DFT results

| Formula | Space group | Case | Functional | Remark | Result | measured |
|---|---|---|---|---|---|---|
| CdO2Sr | R-3m | - | DFT-LDA | - | calculated energy gap 1.82 eV | - |
| Pb2SSe | C2/m | -2% biaxial strain in the (001) plane | PET-OMAD-S (machine-learned potential) | without LO-TO splitting | highest optical phonon frequency at Γ 202 cm⁻¹ | - |
| TaGe2 | Fddd | - | r2SCAN meta-GGA | - | volume 16.2 A^3/atom | TaGe2 (P6222): volume = 15.79 Å³/atom (diffraction) |
| CuO | F-43m | -2.4% uniaxial strain along [110] | MACE-MPA-0 (machine-learned potential) | - | volume 11.6 A^3/atom | unstrained CuO (C2/c): volume = 9.85 Å³/atom (diffraction) |
| BaCaZn2Cd2 | P-3m1 | - | DFT (PBEsol) | - | electronic DOS in a window of about ±0.2 eV centered on the Fermi energy 0.870 states/eV per atom; G<sub>Hill</sub> 8.29 GPa; polycrystalline Young's modulus (Hill) 23.15 GPa; C<sub>11</sub> 69.17 GPa; C<sub>12</sub> 34.81 GPa; C<sub>13</sub> 26.65 GPa | - |
| Rh<sub>4</sub>Pt | I4/m | on the lattice of Rh4Ni | r2SCAN meta-GGA | - | avg. NN distance r<sub>NN</sub> 2.630 Å; mean Pt-site bond distance (CN = 12) 2.653 Å | - |
| Ag<sub>2</sub>ZnSnTe<sub>4</sub> | I-4 | - | SOGGA | - | lowest zone-center optical phonon frequency (negative if imaginary) 27.94 cm⁻¹ | - |
| K<sub>2</sub>Cu<sub>2</sub>SSe | Amm2 | - | r²SCAN+D3(BJ)-ATM | - | hole effective mass (harmonic mean over directions) 0.564 m0 | - |
| LiSr<sub>2</sub>NTe | P4/mmm | - | TPSS | - | formation enthalpy -1.06 eV atom⁻¹ | - |
| CsKCaH4 | I4mm | - | DFT (PBEsol) | - | effective mass of electrons 0.74 m0 | - |
| HfS<sub>2</sub>Cl<sub>2</sub> | P-1 | - | r2SCAN meta-GGA | doubtful: it includes the strain energy of another functional's geometry | formation enthalpy -1.60 eV atom⁻¹ | - |
| BaGa<sub>2</sub>As<sub>2</sub> | R-3m | - | DFT (PBEsol) | - | B<sub>0</sub> 53 GPa | - |